Calculations on Hf$_{4}$Cr$_{2}$ZnCd [Pmmm, no. 47] ((1+1) SL) with r²SCAN yield a ΔH$_{f}$ of 0.0 eV atom⁻¹.

With PBEsol, we obtain for BaFeCoP$_{2}$ [I$\bar{4}$m2, no. 119] a ΔH$_{f}$ of -1.0 eV atom⁻¹.

Calculations on Co$_{4}$Pt$_{2}$Cu$_{3}$Ni$_{3}$ [Pmm2, no. 25] ((1+1) SL) with LDA yield a DOS within ~0.4 eV of E$_{F}$ of 1.158 states/eV per atom, an electron spin polarization in an energy window around E$_{F}$ of -58.98 % and a maximum local spin moment of 1.681 Bohr magnetons.

Calculations on BaCaAg4Ge4 [P4/mmm] (1 + 1 superlattice) with PET-MAD-S 1.6 (machine-learned potential) yield a ΔH$_{f}$ of -0.3 eV atom⁻¹.

Calculations on a free-standing 2D crystal of GaAlSeS (180°-twisted bilayer, Se-on-S stacking) with rVV10 yield an interlayer binding energy E$_{b}$ of the two sheets of 0.204 J/m^2.

With LDA, we obtain for Ni6MnBi [Fm-3m] (1 + 1 superlattice) a net spin moment of 0.5 Bohr magnetons per atom.

With TASK, we obtain for Fe$_{2}$Co$_{4}$AlGa [P4/mmm, no. 123] ((1+1) SL) a DOS within ~0.4 eV of E$_{F}$ of 0.476 states/eV per atom, an electron spin polarization in an energy window around E$_{F}$ of -29.88 % and a maximum local spin moment of 3.075 Bohr magnetons.

With PBEsol, we obtain for M'-gadolinium orthotantalate a ΔH$_{f}$ of -3.3 eV atom⁻¹.

With r²SCAN, we obtain for FrKAg$_{2}$Te$_{2}$ [P$\bar{3}$m1, no. 164] a compression modulus of 26 GPa.

With rSCAN, we obtain for MgHgCd$_{2}$Se$_{4}$ [P222$_{1}$, no. 17] ((2+2) SL) a ΔH$_{f}$ of -0.8 eV atom⁻¹.

With HSE06, we obtain for Mg$_{2}$Sn$_{2}$SbPAs$_{2}$ [P1, no. 1] ((1+1) SL) a theoretical energy band gap of 1.2 eV.

With rSCAN, we obtain for Sr$_{2}$AgPdAu$_{8}$ [P$\bar{6}$m2, no. 187] ((1+1) SL) (remark: doubtful: it includes the strain energy of another functional's geometry) a ΔH$_{f}$ of -0.5 eV atom⁻¹.

With r2SCAN+D3(BJ), we obtain for BaSrAu$_{2}$Si$_{2}$ [P$\bar{6}$m2, no. 187] ((1+1) SL) a theoretical energy band gap of 0.0 eV.

Calculations on Nb2Ni3 [P4/nmm] with r²SCAN yield an average volume per atom of 14 Å3/atom.

With HSE06, we obtain for Mg$_{2}$YAg [F$\bar{4}$3m, no. 216] a ΔH$_{f}$ of -0.2 eV atom⁻¹.

Calculations on Sc2NiRuGa2 [Pmma] (1 + 1 superlattice) with r²SCAN yield an average volume per atom of 16 Å3/atom.

With PBEsol+D3, we obtain for a free-standing 2D crystal of Po$_{2}$Bi$_{2}$S (2L, parallel, top-layer Po over bottom-layer Bi) an interlayer binding energy E$_{b}$ of the two sheets of 0.513 J/m^2.

Calculations on rutile VO2 [P42/mnm] with PBEsol yield an average volume per atom of 10 Å3/atom. When it is measured, the volume is 9.77 Å³/atom (diffraction).

With SOGGA, we obtain for TaVIr$_{2}$ [P4/mmm, no. 123] ((2+2) SL) an average volume per atom of 14 Å3/atom.

With r²SCAN, we obtain for TaNbN2 [Pbcm] (2 + 2 superlattice) an average volume per atom of 11 Å3/atom.

Calculations on PbFCl-type lanthanum sulfofluoride with LDA yield a theoretical energy band gap of 1.3 eV. Measurements on it find an optical gap of 3.0 eV (tetragonal, PbFCl type, diffuse reflectance).

Calculations on HfNbPt$_{2}$Si$_{2}$ [Pmn2$_{1}$, no. 31] with r²SCAN yield a theoretical energy band gap of 0.0 eV.

Calculations on La$_{2}$MnRh$_{2}$ [Immm, no. 71] with PET-OMat-S (machine-learned potential) yield a ΔH$_{f}$ of -0.5 eV atom⁻¹.

Calculations on Pd$_{2}$Al [I4/mcm, no. 140] with r²SCAN yield a lattice parameter along the a axis of 5.791 Å, a c-axis lattice parameter of 5.282 Å, a density ρ of 8.993 g/cc, a ⟨d$_{NN}$⟩ of 2.536 Å and an average distance between Pd and its 15 nearest neighbours of 2.938 Å. Experimentally, Pd2Al (Pnma) has a density of 9.339 g/cm³ (X-ray).

Calculations on ZrTiMn$_{2}$Co$_{2}$ [P$\bar{4}$m2, no. 115] ((2+2) SL) with PBEsol yield an average volume per atom of 13 Å3/atom.

With rVV10, we obtain for a sheet of BSe (two layers, turned 180°, Se over Se) a theoretical smallest direct gap of 2.940 eV.

Calculations on ZrVTe$_{4}$ [P$\bar{3}$m1, no. 164] ((1+1) SL) with HSEsol yield a net spin moment of 0.3 Bohr magnetons per atom.

With PBEsol, we obtain for LuScSe$_{2}$ [P$\bar{3}$m1, no. 164] ((4+4) SL) (remark: doubtful: the k-mesh, or the interpolation on it, may be too coarse) a DOS within ~0.4 eV of E$_{F}$ of 0.408 states/eV per atom.

With PBEsol+DMFT, we obtain for MnPd4Cu3 [P4/mmm] a largest screened d-shell local moment in the paramagnetic phase of 4.103 Bohr magnetons and a maximum short-time (τ = 0) d-shell moment of 4.181 Bohr magnetons.

Calculations on chalcopyrite silver gallium disulfide with r²SCAN yield a ΔH$_{f}$ of -0.6 eV atom⁻¹. Measurements on AgGaS2 (I-42d) find a formation enthalpy of -302.8 kJ/mol, or -0.7846 eV/atom (298 K, EMF).

With r²SCAN, we obtain for Cu$_{4}$Sn$_{2}$BiSb [P$\bar{6}$m2, no. 187] ((2+2) SL) a ΔH$_{f}$ of 0.1 eV atom⁻¹.

With HISS, we obtain for hcp aluminium a C$_{33}$ of 127.2 GPa, a C$_{44}$ of 14.75 GPa, a ν$_{H}$ of 0.376, a longitudinal wave velocity of the polycrystalline aggregate of 6.419 km s⁻¹, a polycrystalline transverse sound velocity of 2.867 km s⁻¹ and a θ$_{D}$ from elastic constants of 380.6 K. Experiment gives Al (Fm-3m) a Poisson's ratio of 0.34 (pure, soft), a longitudinal speed of sound of 6220 m/s, or 6.22 km/s and a transverse speed of sound of 3111 m/s (293 K). Experiment gives Al (fcc, Fm-3m) a Debye temperature of 428 K.